First-principles data

Task: estimate the HSEsol result for a nanosheet of ZrS2.
Answer: calculated band gap 1.8 eV

Task: estimate the PBEsol result for α-Ga2O3 in R-3c, #167 (+2.4% biaxial strain in the (0001) plane) (remark: without LO-TO splitting).
Answer: highest zone-center phonon frequency 639 cm-1
In the lab, Ga2O3 (corundum, R-3c) shows a highest zone-centre phonon of 686.7 cm⁻¹ (film, Raman scattering).